Calculated properties

1. CdAg2GeS4 in I-42m: r2SCAN (remark: without LO-TO splitting) highest phonon wavenumber at q = 0 (without LO–TO splitting) 372 cm⁻¹
2. Mo2YSbO9 in C2/c: r2SCAN (remark: without LO-TO splitting) highest phonon wavenumber at q = 0 (without LO–TO splitting) 995 cm⁻¹
3. NASICON-type silver zirconium phosphate: r2SCAN (remark: without LO-TO splitting) highest phonon wavenumber at q = 0 (without LO–TO splitting) 1209 cm⁻¹
4. barium metasilicate in C2/c: r2SCAN (remark: without LO-TO splitting) highest phonon wavenumber at q = 0 (without LO–TO splitting) 1118 cm⁻¹
5. Ba2La2MgTi3O12 in R-3m: r2SCAN (remark: has imaginary modes; without LO-TO splitting) highest phonon wavenumber at q = 0 (without LO–TO splitting) 796 cm⁻¹
6. CuInMo2O8 in C2/c: r2SCAN (remark: without LO-TO splitting) highest phonon wavenumber at q = 0 (without LO–TO splitting) 837 cm⁻¹
7. AgAuF7 in Pnma: r2SCAN (remark: has imaginary modes; without LO-TO splitting) highest phonon wavenumber at q = 0 (without LO–TO splitting) 655 cm⁻¹
8. niobium phosphide in P-6m2: r2SCAN (remark: without LO-TO splitting) highest phonon wavenumber at q = 0 (without LO–TO splitting) 366 cm⁻¹; vs observed: NbP (I41md): highest zone-centre phonon 391 cm⁻¹ (single crystal, Raman at room temperature)
9. hafnium in P6_3/mmc: r2SCAN (remark: without LO-TO splitting) highest phonon wavenumber at q = 0 (without LO–TO splitting) 107 cm⁻¹
10. CuSbAsO6 in C2/c: r2SCAN (remark: without LO-TO splitting) highest phonon wavenumber at q = 0 (without LO–TO splitting) 719 cm⁻¹
11. IrCoAgF6 in P-31c: r2SCAN+U (remark: without LO-TO splitting) highest phonon wavenumber at q = 0 (without LO–TO splitting) 524 cm⁻¹
12. SnZrBa2O6 in Fm-3m: r2SCAN (remark: without LO-TO splitting) highest phonon wavenumber at q = 0 (without LO–TO splitting) 776 cm⁻¹